Computed values

At the r2SCAN meta-GGA level, the (112̄0) face of trigonal Zn₂SrP₂ (P3̄m1) (8.1 Å thick) shows an electron affinity (EA) of 2.40 eV.

At the HISS level, the (112̄0) face of rhombohedral zinc oxide (R3m) (9.7 Å thick) shows an electron affinity (EA) of 3.75 eV. When ZnO (P63mc) is measured, the electron affinity is 4.38 eV ((11-20) face).

At the HSE06 hybrid DFT level, the (010) face of monoclinic VTa₂O₆ (C2/m) (3.7 Å thick) shows an electron affinity (EA) of 3.18 eV.

According to r2SCAN+D3(BJ)-ATM, the (100) face of tetragonal GaIn₃P₄ (I4̄2m) (8.7 Å thick) has an electron affinity (EA) of 4.26 eV.

According to BEEF-vdW, a freestanding sheet of In₂Sb₄Se₄Te₅ (remark: doubtful) has an electron affinity (EA) of 4.93 eV.

According to TPSS, neutral selenium on the sulfur site (next to 2 Hf and 1 Ti) in a sheet of TiHf₂S₄Se₂ (calculated in a cell of 27 atoms) has an electron affinity (EA) of 5.44 eV.

According to HSE06 hybrid DFT, neutral germanium on the platinum site in a sheet of Ge₂PtS₂Te₂ (calculated in a cell of 35 atoms) has an electron affinity (EA) of 5.03 eV.

At the DFT-LDA level, the (110) face of tetragonal Ag₂SiAs₂ (I4̄2d) (9.6 Å thick) shows an electron affinity (EA) of 4.28 eV.